Computed values

crystal & space group & method & result & experiment \\
\hline
CsGeI$_{3}$ (cesium germanium triiodide) & R3m, #160 & B3PW91 & mean atomic volume 46.5 Å³/atom & volume 42.79 Å³/atom (293 K, diffraction) \\
PdAu$_{4}$Sn & C2/m, #12 & WC & calculated E$_{gap}$ 0.00 eV & - \\
ordered Ge$_{0.5}$Si$_{2.5}$C & R3m, #160 & r²SCAN & ΔH$_{f}$ 0.32 eV/atom & - \\
CsInSe$_{2}$ & I-4m2, #119 & PBEsol & frequency of the lowest Γ-point optical mode (negative values denote imaginary frequencies) 54.66 1/cm & - \\